Calculated properties

| Compound | Symmetry | System | measured | Theory | Result |
|---|---|---|---|---|---|
| orthorhombic GaAl₂ScN₄ | No. 25 | - | - | r²SCANh | theoretical Eg (direct) 3.800 eV |
| tetragonal In₂SrSe₄ | No. 97 | - | - | evGW0@r²SCAN | theoretical Eg (direct) 3.182 eV |
| rhombohedral SiGe | No. 166 | +0.75% equibiaxial strain in (0001) | - | B1WC | theoretical Eg (direct) 1.180 eV |
| rhombohedral BaCN₂ | No. 166 | +1% equibiaxial strain in (0001) | - | WC | theoretical Eg (direct) 3.903 eV |
| rhombohedral LaK₂RbBr₆ | No. 146 | +0.5% equibiaxial strain in (0001) | - | DFT (r2SCAN) | theoretical Eg (direct) 4.563 eV |
| rhombohedral RhAg₂RbF₆ | No. 148 | - | - | hybrid DFT (HSE06) | theoretical Eg (direct) 4.009 eV |
| tetragonal GaLuAg₂Se₄ | No. 82 | - | - | DFT-PBEsol | theoretical Eg (direct) 1.142 eV |
| orthorhombic AlGaN₂ | No. 59 | -3% equibiaxial strain in (100) | - | MN12-SX | theoretical Eg (direct) 4.158 eV |
| rhombohedral AgCsF₆ | No. 166 | at a pressure of 1.5 GPa | - | DSH | theoretical Eg (direct) 6.163 eV |
| monoclinic BiCd₂Ag₃O₆ | No. 12 | -3% equibiaxial strain in (010), other strain components zero | - | HSE12 | theoretical Eg (direct) 1.481 eV; elastic strain energy 27.49 meV/atom; average in-plane stress (tensile positive) -10.09 GPa |
| InGa3Te2S2 | P3m1 | - | - | HSE06+D3(BJ) | theoretical Eg (direct) 0.690 eV |
| orthorhombic AlBNP | No. 26 | +3% equibiaxial strain in (001) | - | WC | theoretical Eg (direct) 0.617 eV |
| orthorhombic SnHfGe₂O₈ | No. 35 | - | - | r²SCAN+rVV10 | theoretical Eg (direct) 2.560 eV |
| trigonal MoBr₆ | No. 162 | at a pressure of 3 GPa | - | DFT (r2SCAN) | theoretical Eg (direct) 0.185 eV |
| orthorhombic Ta₂HgO₆ | No. 44 | - | - | hybrid DFT (HSE06) | theoretical Eg (direct) 3.287 eV; reciprocal of the direction-averaged inverse hole effective mass 2.140 m_e |
| orthorhombic Al₂Ga₃N₅ | No. 44 | - | Al0.4Ga0.6N (alloy, wurtzite, P63mc): band gap = 4.22 eV (film, 295 K, optical transmission) | GW (G₀W₀@r²SCAN) | theoretical Eg (direct) 4.015 eV |